According to rVV10, trigonal ordered WSe0.5Te1.5 (P3m1) ((0001)-plane biaxial strain: +2.4%) has a lattice parameter a of 3.618 Å, a c lattice constant of 13.82 Å, a D_calc of 8.792 g/cm³, a ⟨d_NN⟩ of 2.725 Å, a shortest Se–neighbor distance in the first coordination shell of 2.626 Å and a longest Se bond length in the first coordination shell of 2.626 Å.
At the PBEsol level, hexagonal Cu6RhIr (P-6m2) (under an applied pressure of 12 GPa) shows a lattice parameter a of 5.089 Å, a c lattice constant of 4.116 Å, a D_calc of 12.17 g/cm³, a ⟨d_NN⟩ of 2.515 Å, a shortest Rh–neighbor distance in the first coordination shell of 2.543 Å and a longest Rh bond length in the first coordination shell of 2.544 Å.
According to PBEsol, cubic PbP (Fm-3m) (under an applied pressure of 4 GPa) has a lattice parameter a of 5.617 Å, a D_calc of 8.925 g/cm³, a ⟨d_NN⟩ of 2.809 Å and an average nearest-neighbor distance at the 6-coordinate P site of 2.809 Å.
At the PBE+D3(BJ) level, orthorhombic ordered VW0.5Mo0.5S4 (Pmm2) ((010)-plane biaxial strain: -1.6%) shows a lattice parameter a of 3.094 Å, a b-axis length of 11.85 Å, a c lattice constant of 5.371 Å, a D_calc of 5.381 g/cm³, a ⟨d_NN⟩ of 2.343 Å and a shortest V–neighbor distance in the first coordination shell of 2.328 Å.
According to PBE, orthorhombic GeSc2Se2Te2 (Imm2) has a lattice parameter a of 5.659 Å, a b-axis length of 5.809 Å, a c lattice constant of 11.38 Å, a D_calc of 5.110 g/cm³, a ⟨d_NN⟩ of 2.719 Å and a shortest Te–neighbor distance in the first coordination shell of 2.850 Å.
According to PBE, tetragonal Ti2HfSr3O9 (P4/mmm) has a lattice parameter a of 4.028 Å, a c lattice constant of 11.98 Å, a D_calc of 5.822 g/cm³, a ⟨d_NN⟩ of 2.141 Å, a shortest Hf–neighbor distance in the first coordination shell of 2.014 Å and a longest Hf bond length in the first coordination shell of 2.109 Å.
At the PBE level, tetragonal Ni4Ca7Ge13 (P4/m) shows a lattice parameter a of 10.39 Å and a c lattice constant of 4.343 Å.
At the r2SCAN level, orthorhombic Ta2NbHfSi2 (Amm2) (under an applied pressure of 6 GPa) shows a lattice parameter a of 4.536 Å, a b-axis length of 3.549 Å, a c lattice constant of 12.23 Å, a D_calc of 11.63 g/cm³, a ⟨d_NN⟩ of 2.580 Å and an average nearest-neighbor distance at the 10-coordinate Hf site of 2.859 Å.
According to PBE+D3(BJ), WMoS2Se2 (P-6m2) has a lattice parameter a of 3.214 Å, a c lattice constant of 12.42 Å, a D_calc of 7.501 g/cm³ and a ⟨d_NN⟩ of 2.470 Å.
At the PBE level, cubic NbZrF6 (Fm-3m) ((111)-plane biaxial strain: -1%) shows a lattice parameter a of 8.355 Å, a D_calc of 3.397 g/cm³, a ⟨d_NN⟩ of 2.084 Å, a shortest Zr–neighbor distance in the first coordination shell of 2.082 Å, a longest Zr bond length in the first coordination shell of 2.082 Å and a strain component in the direction normal to (111) of 1.820 %.
At the PBE+U level, monoclinic CoMn2Rb2O4 (C2/c) shows a lattice parameter a of 15.63 Å, a b-axis length of 6.876 Å, a c lattice constant of 5.831 Å and a β (conventional cell) of 101.4 °.
At the PBEsol level, cubic TiSr2GeO6 (Fm-3m) (under an applied pressure of 5 GPa) shows a lattice parameter a of 7.632 Å, a D_calc of 5.853 g/cm³, a ⟨d_NN⟩ of 2.051 Å and an average nearest-neighbor distance at the 6-coordinate Ti site of 1.934 Å.
Measurements on CdCr2O4 (Fd-3m) find a = 8.58 Å (spinel). According to PBE+U, spinel cadmium dichromium tetraoxide (Fd-3m) has a lattice parameter a of 8.768 Å.
According to PBE, monoclinic SnSi2O6 (C2) (-1% axial strain in the [100] direction) has a lattice parameter a of 9.269 Å, a b-axis length of 4.971 Å, a c lattice constant of 5.786 Å, a D_calc of 3.375 g/cm³, a ⟨d_NN⟩ of 1.669 Å and a shortest Si–neighbor distance in the first coordination shell of 1.630 Å.
As measured, PtSrAs (P63/mmc) has a = 4.244, c = 8.989 Å (powder X-ray diffraction). At the PBE level, hexagonal PtSrAs (P6_3/mmc) shows a lattice parameter a of 4.295 Å, a c lattice constant of 9.099 Å, a D_calc of 8.169 g/cm³, a ⟨d_NN⟩ of 2.775 Å, a shortest As–neighbor distance in the first coordination shell of 2.480 Å and a longest As bond length in the first coordination shell of 2.480 Å.
According to PBEsol, orthorhombic ordered Mg0.4Zn0.6O (Imm2) ((001)-plane biaxial strain: -0.75%) has a lattice parameter a of 3.219 Å, a b-axis length of 16.05 Å, a c lattice constant of 4.568 Å, a D_calc of 4.568 g/cm³, a ⟨d_NN⟩ of 1.967 Å and a shortest Mg–neighbor distance in the first coordination shell of 1.962 Å.
According to PBE, an isolated sheet of PtZrS2Se2 (uniaxial strain of +1.5% in the sheet plane, transverse to the shortest primitive vector) has a lattice parameter a of 3.683 Å, a b-axis length of 6.141 Å, a ⟨d_NN⟩ of 2.492 Å, a geometric thickness (center to center of the outermost atoms) of 3.292 Å, a shortest Zr–neighbor distance in the first coordination shell of 2.508 Å and a longest Zr bond length in the first coordination shell of 2.773 Å.
According to PBEsol, monoclinic ordered AgInSe0.5Te1.5 (C2) ((001)-plane biaxial strain: +1.2%) has a lattice parameter a of 14.13 Å, a b-axis length of 6.416 Å, a c lattice constant of 6.230 Å, a D_calc of 5.961 g/cm³, a ⟨d_NN⟩ of 2.676 Å and a shortest Te–neighbor distance in the first coordination shell of 2.742 Å.
At the PBEsol level, trigonal BaGeCO (P3m1) shows a lattice parameter a of 3.519 Å, a c lattice constant of 6.536 Å, a D_calc of 5.638 g/cm³ and a ⟨d_NN⟩ of 2.083 Å.
According to PBEsol, a sheet of Fe2STe (remark: doubtful) has a lattice parameter a of 3.654 Å, a b-axis length of 7.248 Å, a ⟨d_NN⟩ of 2.201 Å, a geometric thickness (center to center of the outermost atoms) of 3.242 Å, a shortest S–neighbor distance in the first coordination shell of 2.114 Å and a longest S bond length in the first coordination shell of 2.157 Å.
In experiments on CrB (Cmcm), a = 2.967, b = 7.868, c = 2.931 Å (Guinier-Hägg X-ray diffraction, on the paper's own axes) and the density is 6.11 g/cm³ (orthorhombic, theoretical density). According to PBEsol, CrB (Cmcm) has a lattice parameter a of 2.892 Å, a b-axis length of 7.774 Å, a c lattice constant of 2.894 Å, a D_calc of 6.411 g/cm³, a ⟨d_NN⟩ of 1.953 Å and a shortest Cr–neighbor distance in the first coordination shell of 2.139 Å.
At the PBEsol level, monoclinic ZnMgAs2O7 (C2/m) (C2 configuration, 67% heteroatomic pairs) shows a lattice parameter a of 10.32 Å, a b-axis length of 8.588 Å, a c lattice constant of 6.440 Å and a β (conventional cell) of 114.7 °.
At the PBEsol level, trigonal AlGa2AsSb2 (P3m1) shows a lattice parameter a of 4.238 Å, a c lattice constant of 10.36 Å, a D_calc of 4.997 g/cm³ and a ⟨d_NN⟩ of 2.556 Å.
According to PBEsol, cubic GaAgPtIn (F-43m) has a lattice parameter a of 6.514 Å, a D_calc of 11.71 g/cm³ and a ⟨d_NN⟩ of 2.821 Å.
According to PBE, hexagonal BiSnMn6 (P-6m2) ((11-20)-plane biaxial strain: -2%) has a lattice parameter a of 5.478 Å, a c lattice constant of 4.246 Å, a D_calc of 9.710 g/cm³, a ⟨d_NN⟩ of 2.513 Å, a shortest Sn–neighbor distance in the first coordination shell of 2.745 Å and a longest Sn bond length in the first coordination shell of 2.821 Å.
At the rev-vdW-DF2 level, trigonal GeBi2Sb2Te7 (P-3m1) ((0001)-plane biaxial strain: +1%) shows a lattice parameter a of 4.391 Å, a c lattice constant of 23.52 Å, a D_calc of 6.882 g/cm³, a ⟨d_NN⟩ of 3.066 Å, a shortest Te–neighbor distance in the first coordination shell of 3.024 Å and a longest Te bond length in the first coordination shell of 3.275 Å.
At the PBE+U level, orthorhombic Pb4Bi2Mn2O13 (Imm2) shows a lattice parameter a of 7.527 Å, a b-axis length of 7.653 Å and a c lattice constant of 10.63 Å.
According to PBE, monoclinic Nb4SiCN2 (C2/m) ((001)-plane biaxial strain: +1.5%) has a lattice parameter a of 10.48 Å, a b-axis length of 3.140 Å, a c lattice constant of 6.861 Å, a D_calc of 6.557 g/cm³, a ⟨d_NN⟩ of 2.207 Å and a shortest C–neighbor distance in the first coordination shell of 2.113 Å.
According to r2SCAN, tetragonal In3PSb2 (I4/mmm) (under an applied pressure of 2 GPa) has a lattice parameter a of 4.143 Å, a c lattice constant of 17.56 Å, a D_calc of 6.820 g/cm³, a ⟨d_NN⟩ of 2.806 Å, a shortest In–neighbor distance in the first coordination shell of 2.674 Å and a longest In bond length in the first coordination shell of 3.141 Å.
At the PBEsol level, tetragonal Ni2CoFe2 (I4mm) shows a lattice parameter a of 2.428 Å, a c lattice constant of 18.10 Å, a D_calc of 8.963 g/cm³, a ⟨d_NN⟩ of 2.428 Å, a shortest Co–neighbor distance in the first coordination shell of 2.428 Å and a longest Co bond length in the first coordination shell of 2.531 Å.
According to PBE, rhombohedral ordered ZnSn0.5Si0.25Ge0.25O3 (R3) has a lattice parameter a of 5.168 Å, a c lattice constant of 27.21 Å, a D_calc of 6.268 g/cm³, a ⟨d_NN⟩ of 1.924 Å, a shortest Zn–neighbor distance in the first coordination shell of 1.987 Å and a longest Zn bond length in the first coordination shell of 2.026 Å.
At the LDA level, In2PSb (Cm) (-1% biaxial strain in the (001) plane) shows a lattice parameter a of 6.132 Å, a b-axis length of 5.472 Å, a c lattice constant of 6.230 Å, a D_calc of 6.943 g/cm³, a ⟨d_NN⟩ of 2.663 Å and a shortest P–neighbor distance in the first coordination shell of 2.642 Å.